DFT results

Cd3SnSe4 [I-42m, tetragonal] / HSE06 hybrid DFT / unit-cell parameter a: 6.309 Å / c-axis length: 12.55 Å / ρ: 5.133 g/cm3 / ⟨dNN⟩: 2.698 Å / minimum first-shell coordination distance d_min of Sn: 2.893 Å / distance from Sn to its farthest first-shell neighbor: 2.893 Å
Ti2Pt2NiCuZn2 [P-4m2] / r2SCAN meta-GGA (remark: doubtful: the k-mesh, or the interpolation on it, may be too coarse) / unit-cell parameter a: 4.272 Å / c-axis length: 6.101 Å
SrRuO3 [I4/mcm, tetragonal], uniaxial strain ε = +1% along [001] / r2SCAN meta-GGA / unit-cell parameter a: 5.498 Å / c-axis length: 8.056 Å / ρ: 6.455 g/cm3 / ⟨dNN⟩: 2.101 Å / minimum first-shell coordination distance d_min of O: 1.977 Å / distance from O to its farthest first-shell neighbor: 2.014 Å [expt.: unstrained SrRuO3 (orthorhombic perovskite, Pnma): density 6518 kg/m³]
CaO / r2SCAN meta-GGA / unit-cell parameter a: 4.809 Å / ρ: 3.349 g/cm3 / ⟨dNN⟩: 2.405 Å / minimum first-shell coordination distance d_min of O: 2.405 Å / distance from O to its farthest first-shell neighbor: 2.405 Å [expt.: a = 4.811 Å (fcc, 298 K), density 3.4 g/cm³ (lime, cubic)]
Li2InGaSe4 [I-4, tetragonal], at a pressure of 1.5 GPa / r2SCAN meta-GGA / unit-cell parameter a: 5.842 Å / c-axis length: 11.21 Å / ρ: 4.466 g/cm3 / ⟨dNN⟩: 2.449 Å / minimum first-shell coordination distance d_min of In: 2.581 Å / distance from In to its farthest first-shell neighbor: 2.581 Å
Si3GeTe4I4 [P1], -1.5% biaxial strain in the (010) plane / r²SCAN+D3(BJ) / unit-cell parameter a: 7.682 Å / cell length b: 7.886 Å / c-axis length: 7.919 Å / ρ: 4.643 g/cm3 / ⟨dNN⟩: 2.447 Å / minimum first-shell coordination distance d_min of I: 2.432 Å
TaNb2W3 [P4/mmm, tetragonal] / r2SCAN meta-GGA / unit-cell parameter a: 3.225 Å / c-axis length: 9.688 Å / ρ: 15.14 g/cm3 / ⟨dNN⟩: 2.793 Å / average bond length from W to its 8 closest atoms: 2.794 Å
K2AgSbO4 [I-4, tetragonal], +1% (001) biaxial strain / r2SCAN meta-GGA / unit-cell parameter a: 6.406 Å / c-axis length: 7.150 Å / ρ: 4.208 g/cm3 / ⟨dNN⟩: 2.171 Å / minimum first-shell coordination distance d_min of Sb: 1.892 Å / distance from Sb to its farthest first-shell neighbor: 1.892 Å
MgZnS2 [P-4m2, tetragonal] / r2SCAN meta-GGA / unit-cell parameter a: 3.896 Å / c-axis length: 5.541 Å / ρ: 3.037 g/cm3 / ⟨dNN⟩: 2.372 Å / minimum first-shell coordination distance d_min of Zn: 2.352 Å / distance from Zn to its farthest first-shell neighbor: 2.352 Å
antifluorite Mg2Ge [Fm-3m] / r2SCAN meta-GGA / unit-cell parameter a: 6.355 Å / ρ: 3.137 g/cm3 / ⟨dNN⟩: 2.752 Å [expt.: a = 6.39 Å, density 3.09 g/cm³ (cubic)]
Pb2SnSTe2 [P3m1] / r2SCAN meta-GGA / unit-cell parameter a: 4.445 Å / c-axis length: 10.98 Å / ρ: 7.247 g/cm3 / ⟨dNN⟩: 3.059 Å / minimum first-shell coordination distance d_min of Te: 3.100 Å / distance from Te to its farthest first-shell neighbor: 3.349 Å
BiSbSe3 [R3m, rhombohedral], at a pressure of 3 GPa / r²SCAN+D3(BJ) / unit-cell parameter a: 4.027 Å / c-axis length: 27.97 Å / ρ: 7.197 g/cm3 / ⟨dNN⟩: 2.829 Å / Sb-site bond length averaged over the 6 nearest neighbours: 2.866 Å
Pd10ZnHg [C2/m, monoclinic] / r2SCAN meta-GGA / unit-cell parameter a: 9.209 Å / cell length b: 8.315 Å / c-axis length: 4.825 Å / ρ: 12.12 g/cm3 / ⟨dNN⟩: 2.722 Å / interaxial angle β in the conventional cell: 99.56 °
SnGeSe3 [P21/c, monoclinic] / r²SCAN+rVV10 / unit-cell parameter a: 7.491 Å / cell length b: 10.44 Å / c-axis length: 7.273 Å / ρ: 5.178 g/cm3 / ⟨dNN⟩: 2.442 Å / interaxial angle β in the conventional cell: 105.0 °
GeSiO4 [Cmmm], +1.6% biaxial strain in the (010) plane / r2SCAN meta-GGA / unit-cell parameter a: 6.144 Å / cell length b: 6.087 Å / c-axis length: 2.820 Å / ρ: 5.187 g/cm3 / ⟨dNN⟩: 1.826 Å / minimum first-shell coordination distance d_min of Si: 1.808 Å
GaBAs2 [P3m1, trigonal], +2.4% (0001) biaxial strain / r2SCAN meta-GGA / unit-cell parameter a: 3.765 Å / c-axis length: 6.146 Å / ρ: 5.071 g/cm3 / ⟨dNN⟩: 2.206 Å / minimum first-shell coordination distance d_min of B: 2.091 Å / distance from B to its farthest first-shell neighbor: 2.271 Å
Pb3SnO6 [R-3, rhombohedral] / r2SCAN meta-GGA / unit-cell parameter a: 5.930 Å / c-axis length: 14.19 Å / ρ: 9.639 g/cm3 / ⟨dNN⟩: 2.178 Å
Pb [Fm-3m, cubic] / GGA-PBEsol / unit-cell parameter a: 4.928 Å / ρ: 11.50 g/cm3 / ⟨dNN⟩: 3.484 Å / shortest Pb nearest-neighbor distance: 3.484 Å [expt.: a = 4.95 Å (fcc (A1), 293 K, 99.99% purity, X-ray diffraction), density 11.3 g/cm³ (cubic close-packed)]
AlCu [I41/amd, tetragonal] / r2SCAN meta-GGA / unit-cell parameter a: 3.686 Å / c-axis length: 7.761 Å / ρ: 5.702 g/cm3 / ⟨dNN⟩: 2.607 Å [expt.: AlCu (η, C2/m): density 5.31 g/cm³]
IrN2 [P21/c, monoclinic], uniaxial strain ε = -1.2% along [010] / HSE06 hybrid DFT / unit-cell parameter a: 4.810 Å / cell length b: 4.813 Å / c-axis length: 4.851 Å / ρ: 13.70 g/cm3 / ⟨dNN⟩: 1.611 Å / minimum first-shell coordination distance d_min of Ir: 2.009 Å
Ti2RuZn [P4/mmm, tetragonal], uniaxial strain ε = +1% along [001] / r2SCAN meta-GGA / unit-cell parameter a: 3.078 Å / c-axis length: 6.280 Å / ρ: 7.316 g/cm3 / ⟨dNN⟩: 2.668 Å / minimum first-shell coordination distance d_min of Zn: 2.717 Å / distance from Zn to its farthest first-shell neighbor: 2.717 Å
InSiS3 [C2/m, monoclinic] / rVV10 / unit-cell parameter a: 11.85 Å / cell length b: 3.571 Å / c-axis length: 10.88 Å / ρ: 3.468 g/cm3 / ⟨dNN⟩: 2.234 Å / interaxial angle β in the conventional cell: 96.17 °
pyrargyrite (Ag3SbS3) [R3c] / HSE06 hybrid DFT / unit-cell parameter a: 10.98 Å / c-axis length: 9.547 Å / ρ: 5.412 g/cm3 / ⟨dNN⟩: 2.452 Å [expt.: a = 11.052, c = 8.718 Å (pyrargyrite), density 5.82 g/cm³ (pyrargyrite)]
Cs2SnCl2I2 [I4/mmm, tetragonal] / r2SCAN meta-GGA / unit-cell parameter a: 5.611 Å / c-axis length: 19.12 Å / ρ: 3.912 g/cm3 / ⟨dNN⟩: 3.180 Å [expt.: a = 5.59, c = 18.898 Å]